Computed values

AgPb4 in Ccce by MS2 => DOS near E_F (about ±0.4 eV) 0.462 states/eV per atom
Li3TlSe3 in Pm-3m by revPBE (remark: doubtful) => DOS near E_F (about ±0.4 eV) 0.275 states/eV per atom
Li4CaMgSi2 in R3m, neutral V_{Li} (next to 4 Li, 3 Mg and 3 Si), simulation box of 32 atoms by GGA-PBEsol => DOS near E_F (about ±0.4 eV) 0.215 states/eV per atom
BaFe2Se3 in Pnma by r²SCAN (remark: not the ground state) => DOS near E_F (about ±0.4 eV) 0.383 states/eV per atom, spin polarization near the Fermi level 18.58 %, maximum site-projected spin moment 2.996 μB; vs experiment: ordered moment = 2.8 μB (orthorhombic Pnma, powder, for Fe, neutron scattering)